Simulation summary

[r2SCAN meta-GGA] Mn₆WO₁₂ (R3̄): largest atom-resolved magnetic moment = 3.29 Bohr magnetons, magnetisation μ_0M = 0.00 T, energy by which FM order is favored over the best competing order = -4 meV per magnetic atom
[r2SCAN meta-GGA] HfTaP₂ (Imm2) (remark: the magnetic order is undecided): largest atom-resolved magnetic moment = 0.12 Bohr magnetons, magnetisation μ_0M = 0.08 T, spin polarization ratio at the Fermi energy (absolute value) = 39 %
[r2SCAN meta-GGA] V₃Co₂PN (P4/mmm): largest atom-resolved magnetic moment = 1.38 Bohr magnetons, magnetisation μ_0M = 0.56 T, spin polarization ratio at the Fermi energy (absolute value) = 7 %
[r2SCAN meta-GGA] KMoO3 (Pm-3m) (remark: the magnetic order is undecided): largest atom-resolved magnetic moment = 0.08 Bohr magnetons, magnetisation μ_0M = 0.03 T, spin polarization ratio at the Fermi energy (absolute value) = 4 %, energy by which FM order is favored over the best competing order = 0.0 meV per magnetic atom
[r2SCAN meta-GGA] ScMnNi₂ (P4/mmm): largest atom-resolved magnetic moment = 3.79 Bohr magnetons, magnetisation μ_0M = 0.92 T, spin polarization ratio at the Fermi energy (absolute value) = 57 %, energy by which FM order is favored over the best competing order = 18 meV per magnetic atom
[HSEsol] CuFeSe₂ (P4̄m2): largest atom-resolved magnetic moment = 3.67 Bohr magnetons, magnetisation μ_0M = 0.00 T
[r2SCAN meta-GGA] VTc₃ (Fm3̄m): largest atom-resolved magnetic moment = 0.65 Bohr magnetons, magnetisation μ_0M = 0.14 T, spin polarization ratio at the Fermi energy (absolute value) = 23 %, energy by which FM order is favored over the best competing order = 13 meV per magnetic atom
[r²SCAN+rVV10] Tb₄CoFeAlCrO₁₂ (P1̄) (remark: 4f moments left out): largest atom-resolved magnetic moment = 3.85 Bohr magnetons, magnetisation μ_0M = 0.11 T, energy by which FM order is favored over the best competing order = -18 meV per magnetic atom
[r²SCAN+U] Zn₂Ni₂PdPtO₈ (P222₁): largest atom-resolved magnetic moment = 1.68 Bohr magnetons, magnetisation μ_0M = 0.00 T, energy by which FM order is favored over the best competing order = -3 meV per magnetic atom
[r²SCAN+rVV10] BeVF4 (Cmcm): largest atom-resolved magnetic moment = 2.24 Bohr magnetons, magnetisation μ_0M = 0.00 T, energy by which FM order is favored over the best competing order = -17 meV per magnetic atom
[r2SCAN meta-GGA] ErCoGa (Pnma) (remark: 4f moments left out): largest atom-resolved magnetic moment = 1.38 Bohr magnetons, magnetisation μ_0M = 0.00 T, spin polarization ratio at the Fermi energy (absolute value) = 0.00 %, energy by which FM order is favored over the best competing order = -87 meV per magnetic atom
[r2SCAN meta-GGA] MnFeSi₂ (P2₁): largest atom-resolved magnetic moment = 2.22 Bohr magnetons, magnetisation μ_0M = 0.79 T, spin polarization ratio at the Fermi energy (absolute value) = 74 %, energy by which FM order is favored over the best competing order = 8 meV per magnetic atom
[r2SCAN meta-GGA] TiMn₂B₄ (Immm): largest atom-resolved magnetic moment = 2.36 Bohr magnetons, magnetisation μ_0M = 0.90 T, spin polarization ratio at the Fermi energy (absolute value) = 2 %, energy by which FM order is favored over the best competing order = 25 meV per magnetic atom
[r2SCAN meta-GGA] Ba₂MgNbO₆ (Fm3̄m): largest atom-resolved magnetic moment = 0.17 Bohr magnetons, magnetisation μ_0M = 0.08 T, spin polarization ratio at the Fermi energy (absolute value) = 99 %, energy by which FM order is favored over the best competing order = 8 meV per magnetic atom
[r²SCAN+U] Co₂Pt₃O₈ (C2/m): largest atom-resolved magnetic moment = 2.51 Bohr magnetons, magnetisation μ_0M = 0.00 T, energy by which FM order is favored over the best competing order = -9.5 meV per magnetic atom
[r²SCAN+U] CuZn2As2O6 (Pbam): largest atom-resolved magnetic moment = 0.71 Bohr magnetons, magnetisation μ_0M = 0.00 T, energy by which FM order is favored over the best competing order = -1 meV per magnetic atom
[r2SCAN meta-GGA] Cu₅MgGe₂O₈ (C2/m) (remark: the magnetic order is undecided): largest atom-resolved magnetic moment = 0.65 Bohr magnetons, magnetisation μ_0M = 0.07 T, energy by which FM order is favored over the best competing order = -1 meV per magnetic atom
[r²SCAN+U] double perovskite Sr₂NiWO₆ (I4/m): largest atom-resolved magnetic moment = 1.71 Bohr magnetons, magnetisation μ_0M = 0.00 T, energy by which FM order is favored over the best competing order = -13 meV per magnetic atom [experiment: ordered moment 1.9 μB (for Ni, give or take 0.2, at 1.5 K, by neutron diffraction, on a powder)]
[r2SCAN meta-GGA] Ta2O3N (Pn-3m): largest atom-resolved magnetic moment = 0.28 Bohr magnetons, magnetisation μ_0M = 0.19 T, spin polarization ratio at the Fermi energy (absolute value) = 97 %, energy by which FM order is favored over the best competing order = 24 meV per magnetic atom
[r2SCAN meta-GGA] MnNiAl₂ (P4/mmm): largest atom-resolved magnetic moment = 3.14 Bohr magnetons, magnetisation μ_0M = 0.00 T, spin polarization ratio at the Fermi energy (absolute value) = 0.00 %, energy by which FM order is favored over the best competing order = -28 meV per magnetic atom [experiment: Ni0.5Mn0.5Al (alloy, Pm-3m): saturation moment per atom 0.385 μB (4 K, vibrating sample magnetometry)]
[r²SCAN+U] NaFePO₄ (P2₁/c): largest atom-resolved magnetic moment = 3.35 Bohr magnetons, magnetisation μ_0M = 0.00 T, energy by which FM order is favored over the best competing order = -4 meV per magnetic atom
[r2SCAN meta-GGA] VRe4N3 (P63/mmc): largest atom-resolved magnetic moment = 1.05 Bohr magnetons, magnetisation μ_0M = 0.00 T, spin polarization ratio at the Fermi energy (absolute value) = 0.00 %, energy by which FM order is favored over the best competing order = -82.7 meV per magnetic atom
[r²SCAN+U] V₂SiO₅ (P1̄): largest atom-resolved magnetic moment = 1.53 Bohr magnetons, magnetisation μ_0M = 0.00 T, energy by which FM order is favored over the best competing order = -32 meV per magnetic atom
[r2SCAN meta-GGA] TaNb2VIr4Ge4 (Pm): largest atom-resolved magnetic moment = 1.82 Bohr magnetons, magnetisation μ_0M = 0.09 T, spin polarization ratio at the Fermi energy (absolute value) = 8 %, energy by which FM order is favored over the best competing order = 7 meV per magnetic atom
[r2SCAN meta-GGA] ZnSc₉N₁₀ (P4/m) (remark: the magnetic order is undecided): largest atom-resolved magnetic moment = 0.17 Bohr magnetons, magnetisation μ_0M = 0.03 T, spin polarization ratio at the Fermi energy (absolute value) = 36 %
[r²SCAN+U] Fe₄Sb₂O₉ (Pbam): largest atom-resolved magnetic moment = 3.95 Bohr magnetons, magnetisation μ_0M = 0.00 T, energy by which FM order is favored over the best competing order = -187 meV per magnetic atom
[r2SCAN meta-GGA] VO₂ (P4₂nm): largest atom-resolved magnetic moment = 0.85 Bohr magnetons, magnetisation μ_0M = 0.40 T, spin polarization ratio at the Fermi energy (absolute value) = 100 %, energy by which FM order is favored over the best competing order = 74 meV per magnetic atom
[r2SCAN meta-GGA] Sc3WN (Pm-3m): largest atom-resolved magnetic moment = 0.59 Bohr magnetons, magnetisation μ_0M = 0.15 T, spin polarization ratio at the Fermi energy (absolute value) = 57 %, energy by which FM order is favored over the best competing order = 11 meV per magnetic atom
[r²SCAN+rVV10] CuScInS₄ (Imma) (remark: the magnetic order is undecided): largest atom-resolved magnetic moment = 0.08 Bohr magnetons, magnetisation μ_0M = 0.02 T, spin polarization ratio at the Fermi energy (absolute value) = 6 %, energy by which FM order is favored over the best competing order = 0.0 meV per magnetic atom
[r2SCAN meta-GGA] LiCu₂Mn₆Te₉ (Pmmn): largest atom-resolved magnetic moment = 4.11 Bohr magnetons, magnetisation μ_0M = 0.00 T, spin polarization ratio at the Fermi energy (absolute value) = 0.00 %, energy by which FM order is favored over the best competing order = -71 meV per magnetic atom
[r2SCAN meta-GGA] VFe₄CoSi₂ (R3m): largest atom-resolved magnetic moment = 2.89 Bohr magnetons, magnetisation μ_0M = 0.00 T, spin polarization ratio at the Fermi energy (absolute value) = 0.00 %, energy by which FM order is favored over the best competing order = -19 meV per magnetic atom
[r2SCAN meta-GGA] Sr₂MnWO₆ (P2₁/c): largest atom-resolved magnetic moment = 4.12 Bohr magnetons, magnetisation μ_0M = 0.00 T, energy by which FM order is favored over the best competing order = -21 meV per magnetic atom [experiment: ordered moment 4.54 μB (for Mn, 2.4 K, neutron powder diffraction)]